* α-Sn: PET-OMAD-S (machine-learned potential) V/N 34.8 Å³/atom [lab value: volume 34.19 Å³/atom (diffraction)]
* Ca₂FeVO₆ in P4/mmm, tetragonal: DFT (PBEsol) V/N 10.4 Å³/atom
* WMo₂ReS₈ in Pmm2, orthorhombic, uniaxial strain ∥ [001]: +1.5%: PBE+D3(BJ) V/N 17.4 Å³/atom
* Sn3Ge3Si2 in Pmm2, -1% uniaxial strain along [010]: GFN1-xTB (tight binding) V/N 26.7 Å³/atom